AgCa2O6I (R3), under uniaxial strain of +3% in the [1-100] direction | PBEsol (remark: without LO-TO splitting) | highest optical phonon frequency at Γ: 656 cm^-1
CaNb2O6 (calcium metaniobate) (C2/m) | PBEsol (remark: without LO-TO splitting) | highest optical phonon frequency at Γ: 847 cm^-1 [experiment: CaNb2O6 (Pbcn): highest zone-centre phonon = 904 cm⁻¹ (powder, FT-Raman at room temperature)]
Hf2SnSSe5 (Cm), +3% uniaxial strain along [010] | rVV10 (remark: without LO-TO splitting) | highest optical phonon frequency at Γ: 273 cm^-1
CoBaSiO6 (P312) | r2SCAN (remark: not the ground state; without LO-TO splitting) | highest optical phonon frequency at Γ: 726 cm^-1
InK3I4 (I4/mmm), under uniaxial strain of +1% in the [100] direction | PBEsol (remark: without LO-TO splitting) | highest optical phonon frequency at Γ: 112 cm^-1
Nb7Ta2 (C2/m), biaxial ε∥ = +2%, (100) plane | r2SCAN (remark: without LO-TO splitting) | highest optical phonon frequency at Γ: 196 cm^-1
PtSnTiS6 (R3), biaxial ε∥ = -1.2%, (0001) plane | HSE06+D3(BJ) (remark: without LO-TO splitting) | highest optical phonon frequency at Γ: 364 cm^-1
Ag2Au3Ba (P6/mmm) | r2SCAN (remark: doubtful; without LO-TO splitting) | highest optical phonon frequency at Γ: 171 cm^-1
Al2Ga4N4SbP (Cm), +3% equibiaxial strain in (100), other strain components zero | PET-OMat-S (machine-learned potential) (remark: without LO-TO splitting) | highest optical phonon frequency at Γ: 573 cm^-1
Ga2CuRh (I-4m2), at the lattice parameters of CoCuGa2 | PET-OMat-S (machine-learned potential) (remark: without LO-TO splitting) | highest optical phonon frequency at Γ: 247 cm^-1
Ag2RuW (Cmcm) | PET-MAD-S 1.6 (machine-learned potential) (remark: without LO-TO splitting) | highest optical phonon frequency at Γ: 238 cm^-1
D022 Ga3Nb, under uniaxial strain of +1.6% in the [001] direction | HSE06 (remark: without LO-TO splitting) | highest optical phonon frequency at Γ: 251 cm^-1
BiPb2Sr (P4/mmm), biaxial ε∥ = +0.8%, (110) plane | vdW-DF-C09 (remark: doubtful: the differences between the cells may be largely numerical noise or rounding; without LO-TO splitting) | highest optical phonon frequency at Γ: 132 cm^-1
Cd2ScZn (F-43m) | PBEsol (remark: without LO-TO splitting) | highest optical phonon frequency at Γ: 205 cm^-1
Ag2La3In (P4/mmm) | PBEsol (remark: without LO-TO splitting) | highest optical phonon frequency at Γ: 114 cm^-1
TaAl2AsO8 (Cmmm) | r2SCAN (remark: without LO-TO splitting) | highest optical phonon frequency at Γ: 905 cm^-1
CsRbGeBr4 (I4mm), +2% biaxial strain in the (110) plane | r2SCAN+D3(BJ)-ATM (remark: without LO-TO splitting) | highest optical phonon frequency at Γ: 129 cm^-1
CrB4 (chromium tetraboride) (Immm), under uniaxial strain of -1.6% in the [100] direction | r2SCAN (remark: without LO-TO splitting) | highest optical phonon frequency at Γ: 973 cm^-1
AlAu2 (Cmc2_1) | r2SCAN (remark: without LO-TO splitting) | highest optical phonon frequency at Γ: 258 cm^-1
Mg3V2O8 (magnesium orthovanadate) (Cmce), biaxial ε∥ = +1%, (001) plane | r2SCAN (remark: without LO-TO splitting) | highest optical phonon frequency at Γ: 918 cm^-1
CaKP (P4/nmm) | PET-MAD-S 1.6 (machine-learned potential) (remark: without LO-TO splitting) | highest optical phonon frequency at Γ: 271 cm^-1
ordered In0.25Ga0.75Te0.75Se0.25 (P3m1), biaxial ε∥ = +1.5%, (0001) plane | r2SCAN+D3(BJ) (remark: without LO-TO splitting) | highest optical phonon frequency at Γ: 284 cm^-1
Pd3Ca2As (R-3m) | HSE06 (remark: without LO-TO splitting) | highest optical phonon frequency at Γ: 224 cm^-1
RhIrCaO6 (P312), at the lattice parameters of BaIrRhO6 | PBEsol (remark: without LO-TO splitting) | highest optical phonon frequency at Γ: 618 cm^-1
CuScS2 (I-42d), +1.12% shear strain between [001] and [110] | PBEsol (remark: without LO-TO splitting) | highest optical phonon frequency at Γ: 366 cm^-1
Ba2Rh2Si3Ge3 (C2), -0.75% uniaxial strain along [001] | r2SCAN (remark: without LO-TO splitting) | highest optical phonon frequency at Γ: 333 cm^-1
ordered MgS0.25Te0.75 (Cm), biaxial ε∥ = +1%, (001) plane | PBEsol (remark: without LO-TO splitting) | highest optical phonon frequency at Γ: 321 cm^-1
WSeCl4 (P-1) | HSE06+D3(BJ) (remark: without LO-TO splitting) | highest optical phonon frequency at Γ: 398 cm^-1
PdNi2S4 (Cmmm), at 12 GPa | HSE06 (remark: without LO-TO splitting) | highest optical phonon frequency at Γ: 358 cm^-1
SnIrTe4 (C2/m) | r2SCAN (remark: without LO-TO splitting) | highest optical phonon frequency at Γ: 171 cm^-1
BiIrSr2O6 (P-1), at the lattice parameters of Ba2IrBiO6 | PBEsol (remark: without LO-TO splitting) | highest optical phonon frequency at Γ: 606 cm^-1
SnAuCu (F-43m) | PBEsol (remark: without LO-TO splitting) | highest optical phonon frequency at Γ: 161 cm^-1